First-principles data

Calculations on Ir with PBE yield an electronic DOS in a window of about ±0.4 eV centered on the Fermi energy of 0.969 states/eV per atom.

With PBEsol, we obtain for B2 ScCu in Pm-3m an electronic DOS in a window of about ±0.4 eV centered on the Fermi energy of 0.805 states/eV per atom, a Voigt–Reuss–Hill shear modulus of 43.43 GPa, a polycrystalline Young's modulus (Hill) of 113.5 GPa, a C11 of 141.7 GPa, a C12 of 76.21 GPa and a C44 of 52.48 GPa.

With PBE, we obtain for Hf3NbC4 in Pm-3m an electronic DOS in a window of about ±0.4 eV centered on the Fermi energy of 0.214 states/eV per atom.

With r2SCAN, we obtain for BaSr2Hg3 in P-3m1 an electronic DOS in a window of about ±0.4 eV centered on the Fermi energy of 0.661 states/eV per atom.

Calculations on SrAg in P4/mmm with PBE yield an electronic DOS in a window of about ±0.4 eV centered on the Fermi energy of 0.704 states/eV per atom.

Calculations on CdPb3 in Pm-3m with LDA (remark: doubtful) yield an electronic DOS in a window of about ±0.4 eV centered on the Fermi energy of 0.510 states/eV per atom.

With LDA, we obtain for TaTiRh6 in Fm-3m an electronic DOS in a window of about ±0.4 eV centered on the Fermi energy of 0.702 states/eV per atom, a Voigt–Reuss–Hill shear modulus of 166.1 GPa, a polycrystalline Young's modulus (Hill) of 418.9 GPa, a highest Γ-point phonon frequency of the simulation cell of 277.4 1/cm, a mixing energy relative to TiRh3 and TaRh3 in the Pm-3m structure of -4.138 meV/atom and a VRH Poisson's ratio of 0.261.

Calculations on BeRh in Pm-3m with PBEsol yield an electronic DOS in a window of about ±0.4 eV centered on the Fermi energy of 0.620 states/eV per atom, a Voigt–Reuss–Hill shear modulus of 114.4 GPa, a polycrystalline Young's modulus (Hill) of 294.3 GPa, a C11 of 404.9 GPa, a C12 of 141.2 GPa and a C44 of 104.1 GPa.

With PBE, we obtain for La3PbTe4 in Pm-3m an electronic DOS in a window of about ±0.4 eV centered on the Fermi energy of 0.617 states/eV per atom.

With rSCAN, we obtain for rock-salt TaC (remark: doubtful) an electronic DOS in a window of about ±0.4 eV centered on the Fermi energy of 0.287 states/eV per atom.

With SCAN, we obtain for In4P3N in P-43m (remark: doubtful) an electronic DOS in a window of about ±0.4 eV centered on the Fermi energy of 0.036 states/eV per atom.

With PBEsol, we obtain for LuTiRu2 in Fm-3m an electronic DOS in a window of about ±0.4 eV centered on the Fermi energy of 0.575 states/eV per atom, a Voigt–Reuss–Hill shear modulus of 76.49 GPa, a polycrystalline Young's modulus (Hill) of 201.4 GPa, a highest Γ-point phonon frequency of the simulation cell of 212.2 1/cm, a mixing energy relative to LuRu and TiRu in the Pm-3m structure of 63.31 meV/atom and a VRH Poisson's ratio of 0.316.

Calculations on L12 ScAl3 in Pm-3m with PBE yield an electronic DOS in a window of about ±0.4 eV centered on the Fermi energy of 0.338 states/eV per atom, a Voigt–Reuss–Hill shear modulus of 70.20 GPa, a polycrystalline Young's modulus (Hill) of 165.9 GPa, a C11 of 179.8 GPa, a C12 of 40.40 GPa and a C44 of 70.53 GPa. In experiments on it, the shear modulus is 68 GPa (L1_2, 298 K) and the Young's modulus is 164.2 GPa (polycrystal, ultrasonic pulse echo).

With PBEsol, we obtain for WC-type NbN in P-6m2 an electronic DOS in a window of about ±0.4 eV centered on the Fermi energy of 0.133 states/eV per atom, a free-carrier plasma energy averaged over all directions of 1.652 eV, an intraband plasma energy for polarisation parallel to the basal plane of 1.764 eV, a Drude ħω_p (c-axis component) of 1.401 eV, a directionally averaged resistivity–mean free path product of 57.10 10⁻¹⁶ Ω m² and an in-plane ρλ product of 51.02 10⁻¹⁶ Ω m². In experiments on NbN (Fm-3m), the plasma energy is 10.6 eV (film, ellipsometry) and the plasma energy is 7.17 eV (film, 295 K, Drude-Lorentz fit to published optical spectra).

Calculations on B2 RuAl with LDA yield an electronic DOS in a window of about ±0.4 eV centered on the Fermi energy of 0.710 states/eV per atom, a free-carrier plasma energy averaged over all directions of 7.994 eV and a directionally averaged resistivity–mean free path product of 5.468 10⁻¹⁶ Ω m².

With revPBE, we obtain for Sn7Si in P-43m an electronic DOS in a window of about ±0.4 eV centered on the Fermi energy of 0.065 states/eV per atom.